Pt₃Ni [P4/mmm] by DFT-PBEsol → a-axis lattice constant 2.728 Å, c 7.502 Å, calculated density 19.15 g cm⁻³, mean distance to the closest neighbouring atom 2.622 Å
SrLaPSe [R3m] by DFT-HSE06 → a-axis lattice constant 4.351 Å, c 21.50 Å, calculated density 4.754 g cm⁻³, mean distance to the closest neighbouring atom 3.031 Å
MoN [P6₃/mmc], biaxially strained by -0.5% in the (11-20) plane by DFT-r2SCAN → a-axis lattice constant 2.838 Å, c 11.33 Å, calculated density 9.201 g cm⁻³, mean distance to the closest neighbouring atom 2.148 Å, smallest first-neighbour distance of molybdenum 2.130 Å, longest Mo bond length in the first coordination shell 2.205 Å [observed: unstrained MoN (hexagonal): density = 9.18 g/cm³ (theoretical (full) density)]
stannite Cu2HgSiTe4 [I-42m] by DFT-HSE06 → a-axis lattice constant 6.152 Å, c 11.92 Å, calculated density 6.377 g cm⁻³, mean distance to the closest neighbouring atom 2.591 Å, smallest first-neighbour distance of copper 2.592 Å, longest Cu bond length in the first coordination shell 2.592 Å [observed: a = 6.092, c = 11.831 Å (tetragonal), density = 6.5416 g/cm³ (tetragonal, calculated from X-ray cell)]
C₁₄H₁₂N₂Se₄ [P-1], at 2 GPa by r²SCAN+D3(BJ) → a-axis lattice constant 4.249 Å, lattice constant b 8.842 Å, c 9.257 Å, calculated density 2.572 g cm⁻³, mean distance to the closest neighbouring atom 1.213 Å
Hf3RuRh2 [P4/mmm], at 4 GPa by DFT-r2SCAN → a-axis lattice constant 3.243 Å, c 9.509 Å, calculated density 13.98 g cm⁻³, mean distance to the closest neighbouring atom 2.784 Å, smallest first-neighbour distance of ruthenium 2.787 Å, longest Ru bond length in the first coordination shell 2.787 Å
C3H6N8 [P-1], at 2 GPa by r²SCAN+D3(BJ) → a-axis lattice constant 6.002 Å, lattice constant b 6.833 Å, c 7.773 Å, calculated density 1.945 g cm⁻³, mean distance to the closest neighbouring atom 1.165 Å, smallest first-neighbour distance of carbon 1.305 Å
WMoIrCu [Pmm2] by DFT-r2SCAN → a-axis lattice constant 2.729 Å, lattice constant b 4.373 Å, c 4.810 Å, calculated density 15.49 g cm⁻³, mean distance to the closest neighbouring atom 2.691 Å, smallest first-neighbour distance of molybdenum 2.691 Å
CdBi₂O₄ [C2/m] by DFT-HSE06 → a-axis lattice constant 12.19 Å, lattice constant b 3.380 Å, c 6.581 Å, calculated density 8.604 g cm⁻³, mean distance to the closest neighbouring atom 2.205 Å, lattice angle β of the conventional cell 122.2 degrees
Ti₆NbAl₅ [Cmmm], biaxially strained by +0.8% in the (010) plane by DFT-r2SCAN → a-axis lattice constant 4.558 Å, lattice constant b 13.56 Å, c 6.393 Å, calculated density 4.328 g cm⁻³, mean distance to the closest neighbouring atom 2.721 Å, smallest first-neighbour distance of titanium 2.682 Å
VW₈ [I4/mmm] by DFT-r2SCAN → a-axis lattice constant 9.458 Å, c 3.153 Å, calculated density 17.92 g cm⁻³, mean distance to the closest neighbouring atom 2.719 Å, smallest first-neighbour distance of vanadium 2.715 Å, longest V bond length in the first coordination shell 2.715 Å
ThCr2Si2-type BaPd2As2 [I4/mmm], at 3 GPa by DFT-r2SCAN → a-axis lattice constant 4.456 Å, c 10.35 Å, calculated density 8.084 g cm⁻³, mean distance to the closest neighbouring atom 2.733 Å, minimum pair distance r_min around Pd sites 2.563 Å [observed: BaPd2As2 (ThCr2Si2-type tetragonal, I4/mmm) at ambient pressure: a = 4.489, c = 10.322 Å (single crystal, 300 K, powder X-ray diffraction)]
B2 TiPd [Pm-3m], at 2.5 GPa by DFT-r2SCAN → a-axis lattice constant 3.142 Å, calculated density 8.258 g cm⁻³, mean distance to the closest neighbouring atom 2.721 Å, smallest first-neighbour distance of titanium 2.721 Å, longest Ti bond length in the first coordination shell 2.721 Å, relative change in volume ΔV/V0 -1.431 % [observed: TiPd (Pm-3m) at ambient pressure: a = 3.18 Å (diffraction)]
Co2Sn3 [P-4c2], +1% biaxial strain in the (001) plane by DFT-PBEsol → a-axis lattice constant 6.089 Å, c 9.543 Å, calculated density 8.898 g cm⁻³, mean distance to the closest neighbouring atom 2.533 Å, smallest first-neighbour distance of cobalt 2.526 Å, longest Co bond length in the first coordination shell 2.712 Å
Ti₅WMn₄ [P4/mmm], at 4 GPa by DFT-r2SCAN → a-axis lattice constant 2.953 Å, c 15.28 Å, calculated density 8.012 g cm⁻³, mean distance to the closest neighbouring atom 2.551 Å, smallest first-neighbour distance of titanium 2.500 Å, longest Ti bond length in the first coordination shell 2.953 Å
Hf₂Co₃Ni₄ [C2/m], biaxially strained by -2.4% in the (010) plane by DFT-r2SCAN → a-axis lattice constant 4.486 Å, lattice constant b 8.267 Å, c 6.163 Å, calculated density 11.62 g cm⁻³, mean distance to the closest neighbouring atom 2.387 Å, smallest first-neighbour distance of nickel 2.335 Å
Sr₄In₂Zn₆Sn₃Ge₅ [Fmm2], biaxially strained by -0.75% in the (001) plane by DFT-r2SCAN → a-axis lattice constant 9.096 Å, lattice constant b 9.202 Å, c 21.86 Å, calculated density 6.142 g cm⁻³, mean distance to the closest neighbouring atom 2.770 Å, smallest first-neighbour distance of zinc 2.465 Å
PbSiP₂ [P3m1], biaxially strained by -4.5% in the (0001) plane by rev-vdW-DF2 → a-axis lattice constant 3.581 Å, c 8.662 Å, calculated density 5.132 g cm⁻³, mean distance to the closest neighbouring atom 2.346 Å, smallest first-neighbour distance of lead 2.640 Å, longest Pb bond length in the first coordination shell 2.640 Å
Ca₂IrGaO₆ [C2/m], biaxially strained by +0.75% in the (010) plane by DFT-r2SCAN → a-axis lattice constant 9.466 Å, lattice constant b 5.383 Å, c 5.527 Å, calculated density 6.351 g cm⁻³, mean distance to the closest neighbouring atom 2.044 Å, smallest first-neighbour distance of iridium 1.973 Å
In3Ga3P2Sb3As [P1] by DFT-r2SCAN → a-axis lattice constant 6.031 Å, lattice constant b 6.082 Å, c 9.527 Å, calculated density 5.284 g cm⁻³, mean distance to the closest neighbouring atom 2.542 Å
CrFe₃Te₄ [P-43m] by DFT-PBEsol → a-axis lattice constant 5.655 Å, calculated density 6.704 g cm⁻³, mean distance to the closest neighbouring atom 2.501 Å
Cd₂Zn₄STe₂Se₃ [Cm] by DFT-HSE06 → a-axis lattice constant 21.85 Å, lattice constant b 4.212 Å, c 7.283 Å, calculated density 5.310 g cm⁻³, mean distance to the closest neighbouring atom 2.498 Å, lattice angle β of the conventional cell 109.4 degrees
Ta₂SnSe₄ [Imm2], biaxially strained by +2.4% in the (100) plane by DFT-r2SCAN → a-axis lattice constant 3.432 Å, lattice constant b 16.39 Å, c 6.214 Å, calculated density 7.569 g cm⁻³, mean distance to the closest neighbouring atom 2.639 Å, smallest first-neighbour distance of tin 2.880 Å
ScNb₂O₆ [P2₁/c] by DFT-r2SCAN → a-axis lattice constant 7.885 Å, lattice constant b 4.774 Å, c 5.697 Å, calculated density 5.072 g cm⁻³, mean distance to the closest neighbouring atom 1.985 Å, lattice angle β of the conventional cell 93.92 degrees